Calculated properties

LDA run on 1T-niobium disulfide [P-3m1, No. 164] finished: near-Fermi-level density of states (DOS, window half-width ≈ 0.2 eV) = 0.520 states/eV per atom, average Fermi velocity = 5.061 10⁵ m/s
rVV10 run on C4H12P10S8 [P-1, No. 2], external pressure of 1 GPa finished: lowest zone-center optical phonon frequency (negative if imaginary) = 60.00 cm⁻¹
r²SCAN run on BaGeV2O8 [P-3m1, No. 164] finished: calculated band gap = 3.40 eV
GAM run on cubic perovskite barium metasilicate [Pm-3m, No. 221] finished: lowest zone-center optical phonon frequency (negative if imaginary) = -328.1 cm⁻¹, double refraction (n_e − n_o) = 0.000
DD-r2SCANH run on PbCdF4 [C2/m], on the lattice of PbCuF4 finished: calculated smallest direct gap = 6.888 eV
PET-OMAD-S (machine-learned potential) run on B2Al3N4P [I-4m2, No. 119] (remark: without LO-TO splitting) finished: maximum zone-center phonon frequency (no LO-TO splitting) = 891 cm⁻¹
MACE-MPA-0 (machine-learned potential) run on TaTiAl10 [R-3], -1.5% biaxial strain in the (11-20) plane finished: cell volume per atom = 15.5 Å^3/atom
HSE run on RbLiHfF6 [P312, No. 149] finished: effective mass of electrons = 0.62 m_e
MACE-MPA-0 (machine-learned potential) run on alpha-PbO2-type titanium dioxide finished: cell volume per atom = 10.6 Å^3/atom [observed: TiO2 (P42/mnm): volume = 10.40 Å³/atom (diffraction)]
r²SCAN run on Hg4Zn4SeSTe6 [P1, No. 1], (001) biaxial strain, ε = +1.2% finished: largest Se–ligand distance in the first coordination shell = 2.728 angstrom, out-of-plane strain normal to (001) = -1.084 %
MS-B86bl run on ε-indium sulfide, +1% axial strain in the [11-20] direction finished: calculated smallest direct gap = 1.079 eV [observed: unstrained In2S3 (β, I41/amd): smallest direct gap = 2.03 eV (300 K, optical)]
GLLB-SC run on Cs2LiNF6 [Fm-3m, No. 225], external pressure of 9 GPa (remark: doubtful) finished: reciprocal of the direction-averaged inverse hole effective mass = 1.713 m_e
PET-OMat-S (machine-learned potential) run on Ru2Ni2Cu2AlGa [P4mm, No. 99] finished: G_VRH = 58.25 GPa, polycrystalline Young's modulus (Hill) = 157.6 GPa, C11 = 201.5 GPa, C12 = 177.8 GPa, C13 = 154.1 GPa, C33 = 233.1 GPa
SevenNet-l3i5 (machine-learned potential) run on Hf4Zn2Sn5 [P2/m] finished: formation energy from the elements = -0.20 eV atom⁻¹
SCAN run on KIBr2 [R-3m, No. 166] finished: effective mass of electrons = 0.73 m_e
optPBE-vdW run on CaMg2AgSi [I4mm, No. 107], in the BaMg2AgSi lattice finished: near-Fermi-level density of states (DOS, window half-width ≈ 0.2 eV) = 0.441 states/eV per atom
WC run on Sn2SSe, sheet finished: conduction band minimum below the vacuum level = 3.36 eV
mTASK run on CsScTe2 [P63/mmc, No. 194], in the RbScTe2 lattice finished: effective mass of electrons = 0.62 m_e
AM05 run on LiRuO3 [R3c, No. 161] finished: near-Fermi-level density of states (DOS, window half-width ≈ 0.4 eV) = 0.605 states/eV per atom
vdW-DF2 run on NbSb6O12 [R-3] finished: near-Fermi-level density of states (DOS, window half-width ≈ 0.4 eV) = 0.350 states/eV per atom
HSE run on In3Al2P4Sb [R3m] finished: calculated band gap = 1.07 eV
HSE run on Mg3Zn3S4Se2 [P3m1, No. 156], -1% axial strain in the [1-100] direction finished: cell volume per atom = 22.3 Å^3/atom
r2SCAN+D3(BJ) run on C9H8ClNO3 [P-1, No. 2], external pressure of 6 GPa (remark: doubtful: the cell isn't fully relaxed) finished: cell volume per atom = 8.3 Å^3/atom [observed: C9H8ClNO3 (P-1) at ambient pressure: volume = 10.76 Å³/atom (120 K, diffraction)]
HSE run on Ti12Cu3Ni [I4/mmm, No. 139], +1% axial strain in the [110] direction finished: near-Fermi-level density of states (DOS, window half-width ≈ 0.4 eV) = 0.703 states/eV per atom, E(ε) − E(0) = 0.628 meV per atom, uniaxial stress (tension positive) = 1.269 GPa